Simulation summary

EAM (force field) predicts that CoPd2Pt2Ni4 (Imm2) has an aggregate shear-wave velocity V<sub>S</sub> of 2.060 km s⁻¹ and an elastic-constant Debye temperature T<sub>D</sub> of 297.2 K.
r2SCAN+D3(BJ)-ATM gives the (100) surface of CaCuAl (Pnma) (10.5 Å film) a surface energy per unit area of 1.3 J/m².
r2SCAN+D3(BJ) gives a free-standing 2D crystal of 1T-TaTe<sub>2</sub> (P-3m1, No. 164) (4 layers thick) a near-Fermi-level density of states (DOS, window half-width ≈ 0.2 eV) of 0.589 states/eV per atom.
TM predicts that a (100)-oriented intermetallic Mg<sub>5</sub>In surface (Amm2, No. 38) (8.1 Å slab) has an electron work function of 3.5 eV.
r2SCAN+D3(BJ) predicts that a neutral S vacancy (V<sub>S</sub>) (site 2 of 6) in W<sub>3</sub>NbS<sub>6</sub>Te<sub>2</sub> (Cm, No. 8) (24-atom host supercell) has a near-Fermi-level density of states (DOS, window half-width ≈ 0.4 eV) of 0.316 states/eV per atom.
DFT-HSE06 gives a (110) film of Sr3CaZn2 (about 8 Å thick, with Y for the outermost Ca) an electron work function of 2.8 eV.
DFT-r2SCAN gives neutral interstitial O (O<sub>i</sub>) in indium gallium aluminum phosphide (In<sub>3</sub>Ga<sub>2</sub>Al<sub>3</sub>P<sub>8</sub>) (Pm, No. 6) (32-atom supercell, referenced to the pure elements) a formation energy of -2.1 eV.
DFT (LDA) predicts that neutral interstitial O (O<sub>i</sub>) in intermetallic Ca<sub>5</sub>Mg (P4/mmm, No. 123) (24-atom host supercell) has a near-Fermi-level density of states (DOS, window half-width ≈ 0.4 eV) of 1.050 states/eV per atom.
DFT-PBEsol gives Pd<sub>3</sub>Ni<sub>3</sub>Pt<sub>2</sub>Ge<sub>4</sub>Si<sub>4</sub> (I4mm, No. 107) a formation energy of -0.5 eV atom⁻¹.
DFT-PBEsol gives a substitutional Ge impurity at the Se site (Ge<sub>Se</sub>) in B4 MgSe (1/24 substitution) a calculated widest band gap in the vicinity of the Fermi level of 0.859 eV and a calculated gap between the highest occupied and lowest unoccupied levels of 0.000 eV. Measurements on undoped MgSe (zincblende, F-43m) find a band gap of 4.0 eV.
DFT-HSE06 predicts that strontium lead niobium oxide (Sr<sub>3</sub>Pb<sub>2</sub>Nb<sub>4</sub>O<sub>15</sub>) (P3m1, No. 156) has a calculated band gap of 4.2 eV.
DFT-r2SCAN gives Al<sub>7</sub>P<sub>4</sub>Sb<sub>2</sub>As (P1, No. 1) an As–neighbour distance averaged over the 4 closest atoms of 2.466 Å.
DFT-r2SCAN gives a neutral Ag vacancy (V<sub>Ag</sub>) in intermetallic Ag<sub>2</sub>Zn<sub>7</sub> (P-31m, No. 162) (27-atom host supercell) a near-Fermi-level density of states (DOS, window half-width ≈ 0.4 eV) of 0.290 states/eV per atom.
DFT-r2SCAN gives a substitutional Sc impurity at the Ti site (Sc<sub>Ti</sub>) in titanium niobium tungsten carbide (TiNb<sub>4</sub>WC<sub>4</sub>) (P-1, No. 2) (1/4 substitution) a near-Fermi-level density of states (DOS, window half-width ≈ 0.4 eV) of 0.367 states/eV per atom.
HSE06@PBE predicts that the (10-10) surface of yttrium gold oxide (YAuO<sub>2</sub>) (P6<sub>3</sub>/mmc, No. 194) (9.2 Å slab) has a calculated band gap of 3.4 eV.
optB88-vdW gives Al<sub>2</sub>AsSb (Pmc2<sub>1</sub>, No. 26) (remark: without LO-TO splitting) a highest Γ-point phonon frequency of 339 cm-1.
DD-RSH-CAM predicts that orthorhombic InS (remark: doubtful: the k-points may have missed a band edge, or a crossing of bands) has a calculated widest band gap in the vicinity of the Fermi level of 1.911 eV and a calculated gap between the highest occupied and lowest unoccupied levels of 1.911 eV. Experiment gives InS (Pnnm) a band gap of 1.9 eV (single crystal, 300 K, optical measurements).
DFT-PBEsol gives a (010)-oriented In<sub>3</sub>NAsSb surface (Cm, No. 8) (8.2 Å slab) a CBM depth below vacuum of 4.3 eV.
DFT-r2SCAN gives nickel silver zinc antimonide (Ni<sub>10</sub>Ag<sub>2</sub>ZnSb<sub>3</sub>) (Pmm2, No. 25) (dopants on nearby sites) a near-Fermi-level density of states (DOS, window half-width ≈ 0.4 eV) of 0.753 states/eV per atom and a pair interaction energy (negative = attractive) of -0.833 eV.
MACE-MPA-0 (machine-learned potential) predicts that neutral antisite Zn on the Al sublattice (Zn<sub>Al</sub>) (site 2 of 2) in zinc aluminum tin oxide (ZnAl<sub>2</sub>SnO<sub>6</sub>) (R3, No. 146) (40-atom supercell, referenced to the pure elements) has a formation energy of 4.9 eV.
DFT-r2SCAN gives a neutral H interstitial in HfSnO4 (Cmmm) (48-atom cell, from the pure elements) a formation energy of 1.6 eV.
DFT-r2SCAN gives a substitutional As impurity at the Sb site (As<sub>Sb</sub>) in Pd<sub>6</sub>SiSb<sub>2</sub> (P31m, No. 157) (1/12 substitution) an energy of substitution of 0.1 eV.
DFT-HSE06 predicts that a (100)-oriented intermetallic HfPd<sub>2</sub>Cu surface (I4/mmm, No. 139) (5.9 Å slab) has an electron work function of 4.2 eV.
PBEsol+U gives a substitutional Ru impurity at the Ti site (Ru<sub>Ti</sub>) in Ruddlesden-Popper TiSr<sub>2</sub>O<sub>4</sub> (I4/mmm, No. 139) (1/5 substitution) a total spin moment per cell of 2 μB and a largest atomic spin magnetic moment of 1.298 μB.
rev-vdW-DF2 gives a (100)-oriented intermetallic ScNbPt<sub>2</sub>Sn<sub>2</sub> surface (Pmn2<sub>1</sub>, No. 31) (4.4 Å slab) an ionization potential (IP) of 4.4 eV.
SevenNet-0 (machine-learned potential) gives a substitutional Si impurity at the Rh site (Si<sub>Rh</sub>) in intermetallic WRh<sub>3</sub> (P6<sub>3</sub>/mmc, No. 194) (1/18 substitution) an energy of substitution of -0.7 eV.
DFT-r2SCAN gives scandium zinc oxide (Sc<sub>2</sub>Zn<sub>2</sub>O<sub>5</sub>) (P-3m1, No. 164) a lattice constant a of 3.148 Å and a cell length c of 12.14 Å.
DFT-r2SCAN gives a substitutional Cl impurity at the N site (Cl<sub>N</sub>) (site 1 of 2) in Hf<sub>4</sub>CN<sub>2</sub> (I-4m2, No. 119) (1/10 substitution) (remark: doubtful: two programs disagree under PBEsol) an energy of substitution of 3.7 eV.
AM05 gives Zr5CN4 (Immm) a near-Fermi-level density of states (DOS, window half-width ≈ 0.2 eV) of 0.314 states/eV per atom.
DFT-r2SCAN predicts that neutral antisite Ag on the Mn sublattice (Ag<sub>Mn</sub>) in intermetallic MnPt<sub>2</sub>Ag (P4/mmm, No. 123) (32-atom supercell, referenced to the pure elements) has a formation energy of 1.8 eV.
DFT-PBEsol gives the (110) surface of K2Pd2CoS4 (Fmmm) (5.3 Å film) a surface energy per unit area of 0.8 J/m².
DFT-HSE06 gives gallium aluminum nitride (GaAl<sub>7</sub>N<sub>8</sub>) (Fmm2, No. 42) a calculated widest band gap in the vicinity of the Fermi level of 4.336 eV and a calculated gap between the highest occupied and lowest unoccupied levels of 4.336 eV.